First-principles data

When Ru6Ge2Si in P-6 is calculated with DFT (LDA), the near-Fermi-level density of states (DOS, window half-width ≈ 0.2 eV) is 0.803 states/eV per atom.
When HfZrGeN in P-6m2 is calculated with LAK, the near-Fermi-level density of states (DOS, window half-width ≈ 0.2 eV) is 0.358 states/eV per atom.
When TaFe4Pd in F-43m is calculated with r2SCAN+rVV10, the near-Fermi-level density of states (DOS, window half-width ≈ 0.2 eV) is 0.542 states/eV per atom, the spin polarisation of the electronic states near the Fermi level is -25.31 % and the maximum atom-resolved spin moment is 2.565 μB.
We ran DFT (r2SCAN) on anti-NiAs-type NbN (+1.6% uniaxial strain parallel to [0001]) and found that its near-Fermi-level density of states (DOS, window half-width ≈ 0.2 eV) is 0.180 states/eV per atom, its mean Fermi speed is 4.150 10⁵ m/s, its polarization-averaged intraband plasma energy is 2.821 eV, its in-plane Drude plasma frequency is 2.655 eV, its bare c-axis plasma frequency ω_p,c is 3.128 eV and its ρ × λ (directional average) is 28.36 10⁻¹⁶ Ω m². Measurements on NbN (Fm-3m) find a plasma energy of 7.17 eV (film, 295 K, Drude-Lorentz fit to published optical spectra) and a plasma energy of 10.6 eV (film, ellipsometry).
We ran hybrid DFT (HSE06) on Cu4AgTi in F-43m and found that its near-Fermi-level density of states (DOS, window half-width ≈ 0.2 eV) is 0.483 states/eV per atom, its shear modulus (VRH average) is 63.88 GPa, its Hill Young's modulus E_H is 165.2 GPa, its c11 is 206.3 GPa, its c12 is 96.68 GPa and its c44 is 70.77 GPa.
When MgTi2Ir in Fm-3m is calculated with hybrid DFT (HSE06), the near-Fermi-level density of states (DOS, window half-width ≈ 0.2 eV) is 0.679 states/eV per atom and the mean Fermi speed is 2.919 10⁵ m/s.
We ran HSEsol on SrCuBiF in P4/nmm and found that its near-Fermi-level density of states (DOS, window half-width ≈ 0.2 eV) is 0.175 states/eV per atom.
When WC-type MoN in P-6m2 is calculated with AM05, the near-Fermi-level density of states (DOS, window half-width ≈ 0.2 eV) is 0.523 states/eV per atom and the mean Fermi speed is 6.519 10⁵ m/s.
When ordered Hf0.75Zr0.25N in Pmm2 (in the Hf3TiN4 lattice) is calculated with hybrid DFT (HSE06), the near-Fermi-level density of states (DOS, window half-width ≈ 0.2 eV) is 0.178 states/eV per atom.
When AuPt2Y2 in Immm is calculated with hybrid DFT (HSE06) (remark: doubtful: the average over energy may be far from the value at the Fermi level itself, and can even change the other way), the near-Fermi-level density of states (DOS, window half-width ≈ 0.2 eV) is 0.352 states/eV per atom.
When As3BN4 in P-43m is calculated with rev-vdW-DF2, the near-Fermi-level density of states (DOS, window half-width ≈ 0.2 eV) is 0.582 states/eV per atom.
We ran optB88-vdW on Al5CoLa in P4/mmm (under 6 GPa) and found that its near-Fermi-level density of states (DOS, window half-width ≈ 0.2 eV) is 0.259 states/eV per atom.
We ran DFT (LDA) on CuZnAs in P63mc and found that its near-Fermi-level density of states (DOS, window half-width ≈ 0.2 eV) is 0.107 states/eV per atom.
We ran DFT (r2SCAN) on FeV in Pm-3m (remark: doubtful) and found that its near-Fermi-level density of states (DOS, window half-width ≈ 0.2 eV) is 0.871 states/eV per atom, its mean Fermi speed is 3.692 10⁵ m/s, its spin polarisation of the electronic states near the Fermi level is 22.49 % and its maximum atom-resolved spin moment is 2.506 μB. In experiments on FeV (Pm-3m), the ordered moment is 0.9 μB (for Fe, ordered alloy, sublattice average, slight atomic disorder, neutron diffraction).
When ZrAl in Cmcm (on the lattice of ZrSi) is calculated with DFT (r2SCAN), the near-Fermi-level density of states (DOS, window half-width ≈ 0.2 eV) is 0.665 states/eV per atom.
When CaScTeSe in R3m is calculated with TPSS, the near-Fermi-level density of states (DOS, window half-width ≈ 0.2 eV) is 0.528 states/eV per atom and the mean Fermi speed is 4.193 10⁵ m/s.